crystal	space group	theory	remark	result	expt.
FeRhF6	R-3	r2SCAN	-	mass density 4.67 g/cm3; energy of cohesion 4.12 eV atom⁻¹	-
RbGeCl3	R3m	r²SCAN+rVV10	-	heat of formation -1.53 eV atom⁻¹	-
AgCr2Se3Br	R-3m	PBE	-	mass density 5.47 g/cm3; E_hull (compound itself excluded from the hull) 59 meV/atom; energy of cohesion 3.30 eV atom⁻¹; DOS(EF) 0.06 per eV per atom	-
Cs2PbF6	P-3m1	r2SCAN	-	clamped-ion permittivity ε∞ computed with the r2SCAN functional 2.34	-
Ni3Mn5O12	R3	r²SCAN+U	-	magnetization M 0.55 μB/atom	-
Cs5GdO4	C2	PBE	-	mass density 4.94 g/cm3; E_hull (compound itself excluded from the hull) 12 meV/atom; energy of cohesion 3.58 eV atom⁻¹	-
V2Pb15S3	P-3m1	PBEsol	-	largest local moment 1.58 μB; magnetization 0.00 T; spin polarization ratio at the Fermi energy (absolute value) 0.0 %; E(lowest non-FM order) − E(FM) -63 meV per magnetic atom	-
FeInF6	Imma	r²SCAN+U	-	cell volume per atom 19.4 Å³ per atom	-
YFeGe2	Cmcm	r2SCAN	the magnetic order is undecided	magnetization M 0.66 μB/atom	-
Cs3NF6	P-1	r2SCAN	-	mass density 3.81 g/cm3; energy of cohesion 2.99 eV atom⁻¹	-
TlI	Cmcm	r2SCAN	-	cell volume per atom 40.2 Å³ per atom	volume = 38.86 Å³/atom (diffraction)
Ni2GeO4	Fd-3m	r2SCAN	-	largest local moment 1.65 μB; magnetization 0.00 T; E(lowest non-FM order) − E(FM) -5 meV per magnetic atom	ordered moment = 2.2 μB (spinel, for Ni, neutron diffraction)
LiCaInF6	P-31c	r2SCAN	-	mass density 3.85 g/cm3; E_hull (compound itself excluded from the hull) 21 meV/atom; energy of cohesion 4.62 eV atom⁻¹	-
ordered Cs0.5Na0.5CrS2	Imma	PBE	-	mass density 3.85 g/cm3; E_hull (compound itself excluded from the hull) 190 meV/atom; energy of cohesion 3.52 eV atom⁻¹	-
CdTe	Cmcm	PBE	-	heat of formation -0.34 eV atom⁻¹	CdTe (F-43m): formation enthalpy = -92.5 kJ/mol (single crystal, 298 K)
NaGaH4	P6222	r2SCAN	-	G 9 GPa; Young's modulus 22 GPa	-
NaLi2Cu3O6	C2/m	r2SCAN	-	heat of formation -1.21 eV atom⁻¹	-
Ba3Ti2O6(O2)	Cm	r2SCAN	-	mass density 5.55 g/cm3; energy of cohesion 6.00 eV atom⁻¹	-
Y2ThS4	Cmmm	r2SCAN	-	magnetization M 0.00 μB/atom	-
SiH4	I-42m	r²SCAN+D4	-	cell volume per atom 12.9 Å³ per atom	-
Fe3Se4	Pmm2	r2SCAN	-	cell volume per atom 24.1 Å³ per atom	Fe3Se4 (C2/m): volume = 17.70 Å³/atom (diffraction)
Ca3As2	P-4m2	r²SCAN+rVV10	-	mass density 2.72 g/cm3; E_hull (compound itself excluded from the hull) 225 meV/atom; energy of cohesion 3.71 eV atom⁻¹	Ca3As2 (phase not stated): density = 3.031 g/cm³ (298 K)
Hg3Te2Se	P3112	G0W0@r²SCAN (with r²SCAN's spin-orbit coupling added)	-	theoretical direct bandgap Eg,dir (G0W0 with SOC) 0.99 eV; smallest vertical gap minus band gap by single-shot GW including spin-orbit effects 0.06 eV	-
Cs3TlF6	R-3c	r2SCAN	-	cell volume per atom 24.8 Å³ per atom	Cs3TlF6 (I4/mmm): volume = 22.22 Å³/atom (diffraction)
LiB4F13	P1	HSE06	-	theoretical direct band gap 10.66 eV	-
Ta3Co2Si3	Cmcm	r2SCAN	-	theoretical band gap 0.00 eV	-
Sr2SnO4	P42/ncm	r2SCAN	-	clamped-ion permittivity ε∞ computed with the r2SCAN functional 3.64	-
FeVO(AsO4)	C2/c	r²SCAN+U	-	cell volume per atom 12.0 Å³ per atom	-
Cs2MoICl5	C2	r²SCAN+U+rVV10	-	heat of formation -1.61 eV atom⁻¹	-
Pb2S3	Pnma	HSE06	-	theoretical direct band gap 0.65 eV	-
cubic perovskite CsCaCl3	-	r²SCAN0	-	cell volume per atom 31.6 Å³ per atom	-
double perovskite La2MnFeO6	P21/c	r²SCAN+U	-	theoretical direct band gap 1.42 eV	-